Formula & Symmetry & Method & Heat of formation [eV atom⁻¹] & observed \\
\hline
ReBe$_{2}$ & Fd-3m, #227 & PBEsol & -0.36 & - \\
Mg$_{3}$Al$_{2}$N$_{4}$ & P-3m1, #164 & r2SCAN & -1.05 & - \\
LiSrSn2 & Cmcm & r2SCAN & -0.58 & - \\
LaYOs$_{4}$ & F-43m, #216 & r2SCAN & -0.12 & - \\
AlSi$_{3}$As & Cc, #9 & r2SCAN+rVV10 & -0.03 & - \\
LiIrZnAl & F-43m & PBE & -0.54 & - \\
lithium nickel dioxide & I4$_{1}$/amd, #141 & r2SCAN+U & -1.48 & LiNiO2 (R-3m): formation enthalpy = -593.2 kJ/mol (powder, 298 K, high-temperature oxide melt drop solution calorimetry) \\
thallium(I) tetrachloroaluminate & I4$_{1}$/a, #88 & r2SCAN & -1.66 & - \\
SnGe$_{2}$O$_{6}$ & P-31m, #162 & r2SCAN & -1.81 & - \\
SrY3Te4 & Pm-3m & r2SCAN & -1.59 & - \\
BaCd2Tl2 & I4/mmm & r2SCAN & -0.33 & - \\
K2NbSbO6 & R-3m & r2SCAN & -2.26 & - \\
LiBeBN$_{2}$ & Pmma, #51 & r2SCAN+rVV10 & -1.15 & - \\
Ca$_{3}$BiCl$_{3}$ & Pm-3m, #221 & r2SCAN+rVV10 & -2.10 & - \\
Mg6SbPN2 & P4/mmm & HSE06 & -0.73 & - \\
CaAl$_{2}$O(BO$_{3}$)$_{2}$ & R32, #155 & r2SCAN & -3.06 & - \\
RbKI$_{2}$ & Fm-3m, #225 & r2SCAN+rVV10 & -1.68 & - \\
LiTi2N3 & C2/m & r2SCAN & -1.60 & - \\
Na$_{2}$Zn$_{2}$AsP & P-6m2, #187 & HSE06 & -0.49 & - \\
Zr$_{2}$Te & P4/nmm, #129 & r2SCAN+D4 & -0.68 & - \\
yttrium dicarbide & C2/m, #12 & r2SCAN & -0.38 & YC2 (I4/mmm): formation enthalpy = -90.9 kJ/mol, or -0.314 eV per atom (give or take 0.059, at 298 K, by Knudsen effusion mass spectrometry) \\
Hf$_{2}$GaSb$_{3}$ & P-4m2, #115 & PBEsol & -0.52 & - \\
KHgSbSe$_{3}$ & P2$_{1}$3, #198 & r2SCAN & -0.62 & - \\
BiCd2O2(AsO4) & Cmc21 & HSE06 & -1.26 & - \\
PdCu$_{4}$Zn$_{2}$ & I4/mmm, #139 & r2SCAN & -0.18 & - \\
LiSn & Pm-3m, #221 & r2SCAN+rVV10 & -0.32 & LiSn (ζ): formation enthalpy = -70.2 kJ/mol \\
LuPaO$_{4}$ & R-3m, #166 & r2SCAN & -3.96 & - \\
NaBaNiGa & Cmcm, #63 & PBEsol & -0.23 & - \\
Rh$_{2}$AlSi$_{2}$ & P-3m1, #164 & r2SCAN & -0.73 & - \\
Sr$_{2}$LaP$_{2}$H & P-3m1, #164 & HSE06 & -1.18 & - \\
FeOCl-type titanium nitride iodide & - & HSE06+D3 & -1.30 & - \\
BaNb$_{2}$Si$_{3}$O$_{12}$ & P2$_{1}$3, #198 & r2SCAN & -3.04 & - \\